Simulation summary

Calculations on intermetallic Fe7Al3 (space group R-3m) with DFT (r2SCAN) yield a computed band gap of 0.00 eV. With a hybrid's calculation of manganese's light (HSE06 ΔSCF on r2SCAN+U's structure, scaled to measurement), we obtain for Ca2AlO3I (space group P4/nmm) (ion: Mn2+) an E_em(Mn²⁺) of 1.899 eV. With DFT (r2SCAN), we obtain for intermetallic NbPd4Pt4 (space group I4/mmm) a volume per atom of 15.3 Å3/atom. With hybrid DFT (HSE06), we obtain for wurtzite-derived Mg2SbN3 (space group Cmc21) an electron Fermi-surface complexity factor calculated with the HSE06 hybrid functional of 1, an effective mass m* of electrons along the axis of smallest mass from the HSE06 hybrid functional of 0.22 m_0, a HSE06 electron effective mass along the heaviest direction of 0.28 m_0, a minimum same-k energy spacing from the lowest conduction band to the next near the conduction band minimum in HSE06 of 2.45 eV, an assured Fermi surface complexity factor for electrons from HSE06 of 1 and an assured m*_DOS,e (HSE06) of 0.25 m_0.